Computed values

At the PW91 level, LuBa2Cu3O6 (P4/mmm) (+2.4% uniaxial strain along [001]) shows an E(ε) − E(0) of 2.624 meV per atom and a σ (uniaxial, tension positive) of 2.266 GPa.
At the GFN1-xTB (tight binding) level, ZrTi3O8 (C222) (+1.5% strain applied along the [010] axis) shows a V/N of 10.9 A^3/atom.
According to PBEsol, K2GeAs2 (Ibam) (+3% biaxial strain in the (001) plane) has a V/N of 31.8 A^3/atom. As measured, unstrained K2GeAs2 (Ibam) has a volume of 30.58 Å³/atom (diffraction).
According to PBE, hcp Cd (P6_3/mmc) (biaxial ε∥ = -2%, (0001) plane) has an a-axis lattice constant of 2.975 angstrom, a c lattice constant of 5.769 angstrom, a ρ_calc of 8.445 g cm⁻³, a mean nearest-neighbor separation of 2.975 angstrom, a shortest bond length from Cd to its first coordination sphere of 2.975 angstrom and a distance from Cd to its farthest first-shell neighbor of 3.357 angstrom. In the lab, unstrained Cd (hcp, P63/mmc) shows a = 2.98, c = 5.62 Å (298 K). In the lab, unstrained Cd (hexagonal, P63/mmc) shows a density of 8.65 g/cm³ (298 K).
At the LDA level, TiWO5 (Amm2) (+1.6% strain applied along the [010] axis) shows a V/N of 12.8 A^3/atom.
At the SevenNet-0 (machine-learned potential) level, MnCoPd (P3m1) shows a K0 of 276 GPa.
According to PBE+U, Li2Gd2FeGa8 (I4/mmm) has a net magnetization of 0.99 Bohr magnetons per atom.
According to WC, GaAl3O6 (R-3) (R-3 order with 12% unlike pairs) (remark: doubtful: it includes the strain energy of another functional's geometry) has an energy relative to the ordered R3 structure of 5.202 meV per atom.
According to PBE+D3(BJ), 4H-SnS2 has a formation enthalpy of -0.53 eV per atom. When SnS2 (trigonal, P-3m1) is measured, the formation enthalpy is -168 kJ/mol.
According to HSE06@PBE, Y2Se2HI (Pmm2) has a calculated E_gap of 1.12 eV.
At the PET-OMat-S (machine-learned potential) level, CoNiTi2O6 (R3) (+2.4% strain applied along the [0001] axis) (remark: not the ground state) shows an E(ε) − E(0) of 3.635 meV per atom and a σ (uniaxial, tension positive) of 4.697 GPa.
At the PBEsol level, CsPbI2Br (Pmmm) (starting symmetry: Pmmm) shows an a-axis lattice constant of 4.537 angstrom, a unit cell dimension b of 5.820 angstrom, a c lattice constant of 8.293 angstrom, a ρ_calc of 5.109 g cm⁻³, a mean nearest-neighbor separation of 3.277 angstrom and a shortest distance between lead and a neighbouring atom of 2.910 angstrom.
At the AM05 level, MgZr2As3Cl (P4/mmm) shows a mean density of states in a window of roughly ±0.2 eV centred on EF of 0.340 states/eV per atom, a G_VRH of 45.48 GPa, a Hill Young's modulus EH of 116.1 GPa, a C11 of 147.6 GPa, a C12 of 89.76 GPa and a C13 of 25.69 GPa.
According to PBEsol, Pd2Ni2SiGe3 (Pm) (biaxial ε∥ = +2%, (001) plane) has a distance from Pd to its farthest first-shell neighbor of 3.017 angstrom and an out-of-plane strain ε⊥ for the (001) orientation of -2.415 %.
According to r2SCAN, dyscrasite (Ag3Sb) (Pmm2) (-2% strain applied along the [001] axis) has an a-axis lattice constant of 3.332 angstrom, a unit cell dimension b of 4.703 angstrom, a c lattice constant of 5.017 angstrom, a ρ_calc of 9.406 g cm⁻³, a mean nearest-neighbor separation of 2.920 angstrom and a shortest bond length from Ag to its first coordination sphere of 2.903 angstrom. Measurements on Ag3Sb (Pmm2) find a = 3.008, b = 4.828, c = 5.214 Å (on the paper's own axes). Measurements on unstrained Ag3Sb (dyscrasite, Pmm2) find a density of 9.76 g/cm³ (calculated from X-ray cell).
At the AM05 level, GeSi7 (Pm) (+2.4% strain applied along the [001] axis) (remark: doubtful: the gap is so narrow that the bands may be crossed or inverted) shows a calculated lowest direct bandgap of 0.410 eV.
According to PET-OMAD-S (machine-learned potential), Pb2Sc2Se5 (P-3m1) (P-3m1 site ordering, fraction of unlike pairs = 43%) (remark: doubtful: it includes the strain energy of another functional's geometry) has a relative energy vs. the P-3m1 ordering with 29% heteroatomic pairs of 24.34 meV per atom.
At the HSE06@PBE level, Al4P3As (Pm) shows a calculated E_gap of 2.15 eV.
According to MACE-MPA-0 (machine-learned potential), epsilon-Hf3N2 (+1% strain applied along the [0001] axis) has a V/N of 14.0 A^3/atom.
At the PBE level, HfMoN2 (P-6m2) (-2% strain applied along the [1-100] axis) shows a ⟨ε⊥⟩ of 0.473 %.
At the PBE level, Mn2IrCoGe2 (P-6m2) shows a net magnetization of 0.98 Bohr magnetons per atom.
At the LDA level, PdPtGeSi (Pm) shows a DOS(EF) of 0.268 states/eV per atom.
According to rigid-ion Morse (force field), MgZnGe2O6 (R3) (remark: without LO-TO splitting) has a top zone-centre optical mode of 865 1/cm.
According to rVV10, Y3In5N8 (Cmm2) has a calculated lowest direct bandgap of 1.186 eV.